DFT results

We ran HISS on ordered Mg0.2Cd0.2Hg0.6Te (R3m, rhombohedral) and found that its theoretical minimum vertical band gap is 0.858 eV.

When ordered ZnSn0.5Si0.5N2 (I-4, tetragonal) (+1% equibiaxial strain in (001)) is calculated with r2SCAN, the static dielectric constant ε0 is 10.8.

We ran AM05 on antiperovskite tetramanganese nitride (Pm-3m, cubic) (at 3 gigapascals) (remark: doubtful) and found that its net spin moment is 0.31 μB per atom. In experiments on Mn4N (Pm-3m) at ambient pressure, the saturation moment per atom is 0.24 μB (0 K, magnetization).

We ran PBEsol on M'-yttrium tantalate and found that its atomic volume is 12.1 Å³ per atom. When YTaO4 (P2/c) is measured, the volume is 12.22 Å³/atom (diffraction).

When germanium dioxide (I4/m, tetragonal) is calculated with r2SCAN, the minimum optical phonon frequency ω_min at the Γ point (imaginary modes negative) is 142.3 1/cm, the directionally averaged lattice thermal conductivity κL at 300 K is 27.07 W/mK, the κL perpendicular to c at 300 K is 18.73 W/mK, the c-axis phonon thermal conductivity κph at T = 300 K is 43.75 W/mK and the isotopically pure lattice thermal conductivity κ_pure at 300 K, averaged over x, y and z is 27.92 W/mK. Experimentally, GeO2 (P42/mnm) has a thermal conductivity of 52.9 W/(m K) (film, 1100 nm, along c, 300 K, time-domain thermoreflectance).

We ran MACE-MPA-0 (machine-learned potential) on BaBe2P2 (I4/mmm, tetragonal) (remark: without LO-TO splitting) and found that its highest-frequency Γ mode without LO–TO splitting is 565 1/cm.

We ran HSE06 on HfIr2Ga (I4/mmm, tetragonal) and found that its theoretical band gap is 0.00 eV.

We ran r2SCAN on Ge5C (P21, monoclinic) (+4.5% uniaxial strain parallel to [010]) (remark: doubtful) and found that its total energy per atom referenced to zero strain is 1.537 meV per atom.

When VNi (Cmmm, orthorhombic) is calculated with LDA, the atomic volume is 11.3 Å³ per atom.

We ran PET-OMat-S (machine-learned potential) on Ba2PBr (R-3m, rhombohedral) (remark: without LO-TO splitting) and found that its highest-frequency Γ mode without LO–TO splitting is 210 1/cm.

When RbAlPH (P63mc, hexagonal) (biaxially strained by +3% in the (0001) plane, cell otherwise fixed) is calculated with PET-OMAD-S (machine-learned potential) (remark: without LO-TO splitting), the highest-frequency Γ mode without LO–TO splitting is 1615 1/cm.

We ran PBEsol on Cu2Al2SeSTe2 (C2) and found that its electron band mass is 0.15 mₑ.

We ran PET-OMAD-S (machine-learned potential) on La4Sb3As (Pm-3m) and found that its maximum zone-centre vibrational frequency of the computational cell is 117.2 1/cm and its formation energy referenced to the Fm-3m phases of LaSb and LaAs is 33.10 meV per atom.

When Nb7Au (P4/mmm, tetragonal) (at 8 gigapascals) is calculated with HSE06, the theoretical band gap is 0.00 eV.

When Sc3In2GaN6 (P2/m, monoclinic) is calculated with r2SCAN, the theoretical minimum vertical band gap is 1.045 eV.

When TiCoPtCu (F-43m, cubic) is calculated with EAM (force field) (remark: without LO-TO splitting), the highest-frequency Γ mode without LO–TO splitting is 268 1/cm.

When PtNiSe4 (C2/m, monoclinic) is calculated with PBEsol+DMFT, the theoretical band gap is 0.00 eV.

We ran PBEsol on HfHgTe2 (R-3m, rhombohedral) and found that its formation energy per atom is -0.52 eV atom⁻¹.

When FeCu4S4 (I-42m, tetragonal) is calculated with r²SCAN+rVV10, the net spin moment is 0.44 μB per atom.

We ran r2SCAN on HfNbInAl (P4mm, tetragonal) (remark: doubtful) and found that its Drude plasma frequency for light polarized along c is 3.373 eV and its c-axis resistivity scaling figure of merit (ρ0λ) is 28.45 10⁻¹⁶ Ω m².

We ran r2SCAN on ZrSn2S3Se3 (P3m1) and found that its theoretical band gap is 0.80 eV.

When LaScGa2 (P4/mmm, tetragonal) (+0.5% uniaxial strain parallel to [001]) is calculated with r2SCAN (remark: without LO-TO splitting), the highest-frequency Γ mode without LO–TO splitting is 201 1/cm.

When HfNb2N3 (P-6m2, hexagonal) is calculated with PET-MAD-S 1.6 (machine-learned potential), the formation energy per atom is -1.54 eV atom⁻¹.

When ordered K0.5Na0.5MgGe2O5F (C2/m, monoclinic) is calculated with r2SCAN (remark: doubtful), the hole effective mass (harmonic mean over directions) is 3.378 mₑ.

When ordered Ba0.2Ca0.8O (C2/m, monoclinic) is calculated with r²SCAN0, the theoretical band gap is 5.68 eV.

We ran PBEsol+SOC on RhNiCu2 (Pmm2) and found that its theoretical band gap is 0.00 eV.

When strontium carbonate (R3m, rhombohedral) (-1.5% uniaxial strain parallel to [0001]) is calculated with PBE0-1/3, the theoretical band gap is 7.94 eV.

When Ti2Ge5C7 (R3m, rhombohedral) is calculated with PET-OMat-S+D3(BJ) (machine-learned potential) (remark: without LO-TO splitting), the highest-frequency Γ mode without LO–TO splitting is 753 1/cm.

When ordered AgIn0.5Al0.5O2 (P-3m1, trigonal) (using the Ag2InGaO4 cell parameters) is calculated with mTASK, the theoretical band gap is 1.65 eV.

When ordered Ca2NCl0.5I0.5 (P-6m2, hexagonal) (at 2 gigapascals) is calculated with r2SCAN, the theoretical band gap is 2.72 eV.

We ran r2SCAN on LaCl2I (R-3m, rhombohedral) and found that its hole effective mass (harmonic mean over directions) is 1.507 mₑ.

When WMo3Se8 (P-6m2) is calculated with r²SCAN+D3(BJ), the atomic volume is 20.5 Å³ per atom.